We ran HSE06 hybrid DFT on Al4Ni5Sc (space group P4/mmm, tetragonal) and found that its V/N is 12.5 Å3/atom. When CoSi2 (space group P4/mmm) is calculated with HSE06 hybrid DFT, the V/N is 12.3 Å3/atom. When CoSi2 (Fm-3m) is measured, the volume is 12.87 Å³/atom (diffraction).